First-principles data

Compound	Space group	Case	Method	Remark	Result	lab value
rhombohedral AlBiFe₂O₆	R3	ε = +1.5% along [0001], all other strain components zero	SCAN	-	electron effective mass m* 1.77 m_e	-
Fe$_{3}$Se$_{4}$	C2/m, no. 12	NM calculation	WC	-	calculated band gap 0.0 eV	Fe3Se4 (C2/m): band gap 0 eV (metallic, no gap)
Co$_{3}$Cu$_{3}$Sn$_{2}$	Amm2, no. 38	biaxially strained by -3% in the (001) plane	PBEsol	-	density of states within about 0.2 eV of the Fermi energy 0.922 states/eV per atom; spin polarization around the Fermi energy -45.19 %; maximum local spin moment 0.852 μ_B; elastic strain energy 21.18 meV/atom; average in-plane stress (tensile positive) -8.836 GPa	-
HgZnSeTe	Pmm2	-	Stillinger-Weber (force field)	without LO-TO splitting	maximum zone-center phonon frequency (no LO-TO splitting) 302 cm-1	-